Calculated properties

Task: estimate the PET-OMAD-S (machine-learned potential) result for C1 Ge3 Sn4 [P-43m, no. 215].
Answer: average volume per atom 24.9 A^3/atom

Experimentally, LaSe (Fm-3m) has a volume of 27.60 Å³/atom (diffraction).
Task: estimate the PET-OMAD-S (machine-learned potential) result for rock-salt LaSe [Fm-3m, no. 225].
Answer: average volume per atom 27.3 A^3/atom

Task: estimate the revTPSS result for Br1 Fe2 P1 [R-3m, no. 166].
Answer: average volume per atom 14.6 A^3/atom

Q: What does GGA-PBEsol give for Si1 Ta1 [Cmmm, no. 65]?
A: The average volume per atom is 15.4 A^3/atom.

In the lab, Bi1 Li1 O2 (Ibam) shows a volume of 14.51 Å³/atom (diffraction).
Q: What does GGA-PBE give for Bi1 Li1 O2 [R-3m, no. 166]?
A: The average volume per atom is 13.8 A^3/atom.

Task: estimate the Stillinger-Weber (force field) result for Cd2 Se1 Te1 [P-4m2, no. 115].
Answer: average volume per atom 30.7 A^3/atom

Task: estimate the GGA-PBEsol result for Ag6 Cl1 H1 S2 [C2, no. 5] (remark: doubtful).
Answer: average volume per atom 18.5 A^3/atom

Task: estimate the GGA-PBEsol result for CuAu-ordered Ga2AsSb.
Answer: average volume per atom 25.6 A^3/atom

Task: estimate the PET-OMat-S (machine-learned potential) result for Bi2 Ge1 Se2 Te2 [I-4m2, no. 119] (at a pressure of 8 GPa).
Answer: average volume per atom 27.6 A^3/atom

Experimentally, CrSi2 (P6422) at ambient pressure has a volume of 12.02 Å³/atom (diffraction).
Task: estimate the PET-OMAD-S (machine-learned potential) result for C40 CrSi2 [P6222, no. 180] (at a pressure of 3 GPa).
Answer: average volume per atom 11.4 A^3/atom

Task: estimate the PET-OMAD-S+D3(BJ) (machine-learned potential) result for Hf1 S8 Sn2 Zr1 [Pm, no. 6] ((001) plane strained biaxially by -1%).
Answer: average volume per atom 20.6 A^3/atom

Task: estimate the DFT-LDA result for MgYLuO4 [I4mm].
Answer: average volume per atom 11.2 A^3/atom

In the lab, Bi2O3 (P-421c) shows a volume of 16.88 Å³/atom (diffraction).
Task: estimate the MACE-MPA-0 (machine-learned potential) result for Bi2O3 [P42/mcm].
Answer: average volume per atom 17.7 A^3/atom

Task: estimate the PBE+D3(BJ) result for As1 Sb1 Se2 Te1 [R3m, no. 160].
Answer: average volume per atom 25.7 A^3/atom

Task: estimate the PBE+D3(BJ) result for Nb1 S1 Te1 [P63mc, no. 186].
Answer: average volume per atom 22.2 A^3/atom

Q: What does GGA-PBE give for Ge1 O5 W1 [I4mm, no. 107]?
A: The average volume per atom is 16.8 A^3/atom.

Q: What does Stillinger-Weber (force field) give for Cd1 S2 Zn1 [R3m, no. 160]?
A: The average volume per atom is 22.2 A^3/atom.

Task: estimate the GGA-PBE result for Ag6 Br1 Cl1 Cr2 O8 [P4mm, no. 99].
Answer: average volume per atom 16.8 A^3/atom

When unstrained InP (F-43m) is measured, the volume is 25.03 Å³/atom (diffraction).
Q: What does GGA-PBEsol give for wurtzite InP ([0001] axis strained uniaxially by +1.5%)?
A: The average volume per atom is 25.5 A^3/atom.

In experiments on AgI (P6mm), the volume is 34.45 Å³/atom (diffraction).
Q: What does r2SCAN meta-GGA give for AgI [Fm-3m]?
A: The average volume per atom is 28.7 A^3/atom.

Task: estimate the EAM (force field) result for Al1 W2 [Fmmm, no. 69] (remark: doubtful: it relaxed to a cell whose proportions differ from the given one's by over 8%).
Answer: average volume per atom 16.7 A^3/atom

Q: What does PBE+D3(BJ) give for S1 Se5 Sn4 Te2 [P3m1, no. 156]?
A: The average volume per atom is 26.3 A^3/atom.

Q: What does r2SCAN meta-GGA give for Bi5 Pb1 [P-62m, no. 189]?
A: The average volume per atom is 31.2 A^3/atom.

Q: What does GFN1-xTB (tight binding) give for As1 In2 P1 [Cm, no. 8]?
A: The average volume per atom is 27.2 A^3/atom.

Task: estimate the PET-OMat-S (machine-learned potential) result for In1 N8 Sc1 Y6 [R-3m, no. 166] ((10-10) plane strained biaxially by -1%).
Answer: average volume per atom 13.9 A^3/atom

Task: estimate the DFT-LDA result for Pb1 S1 Sn1 Te1 [R3m, no. 160] ((0001) plane strained biaxially by -1.5%).
Answer: average volume per atom 26.9 A^3/atom

Experimentally, MoP (P-6m2) has a volume of 14.35 Å³/atom (diffraction).
Task: estimate the GGA-PBEsol result for MoP [P-6m2].
Answer: average volume per atom 14.2 A^3/atom

Q: What does GGA-PBEsol give for C3 Pb1 [P-4m2, no. 115]?
A: The average volume per atom is 11.8 A^3/atom.

Q: What does GGA-PBEsol give for Ge2 N4 Si1 [I-42d, no. 122] ((001) plane strained biaxially by -1.2%)?
A: The average volume per atom is 10.7 A^3/atom.

Task: estimate the PET-OMAD-S+D3(BJ) (machine-learned potential) result for Cd1 Pb1 Te2 [P3m1, no. 156] (at a pressure of 1 GPa).
Answer: average volume per atom 37.2 A^3/atom

Q: What does PET-OMat-S (machine-learned potential) give for Cr1 O6 W1 [P4/mmm, no. 123]?
A: The average volume per atom is 13.8 A^3/atom.

Task: estimate the r2SCAN meta-GGA result for TaSTe [F-43m].
Answer: average volume per atom 24.8 A^3/atom